RbVCl3 in P63/mmc was studied in r²SCAN, where its largest atomic moment equals 2.38 μB, its magnetisation equals 0.00 T and its lead of parallel spins over the best other order equals -154 meV per magnetic atom. In experiments on it, the ordered moment is 2.31 μB (for V, extrapolated to 0 K, by neutron scattering).
V2InCdO6 in Pmn21, no. 31 was studied in r²SCAN, where its formation energy equals -2.15 eV per atom.
Within r²SCAN, Na3(HSO4)(SO4)·2H2O in P1 is found to have a calculated band gap of 5.84 eV.
Within r²SCAN+rVV10, ScCsH2As2O8 in P21/c, no. 14 is found to have a formation energy of -1.96 eV per atom.
Within r²SCAN, AuYSi in P63/mmc, no. 194 is found to have a bulk modulus of 107 GPa.
Within r²SCAN, alpha-Mg3Bi2 in P-3m1 is found to have a density of 5.87 g/cm³, an energy above competing phases of 10 meV/atom and a cohesive energy of 2.25 eV/atom. Measurements on it find a density of 5.945 g/cm³ (298 K).
SnK2Cl6 in P21/c, no. 14 was studied in r²SCAN+rVV10, where its magnetic moment equals 0.00 μB per atom.
Within r²SCAN, PdK2Te2 in Immm, no. 71 is found to have a volume of 32.8 Å³ per atom.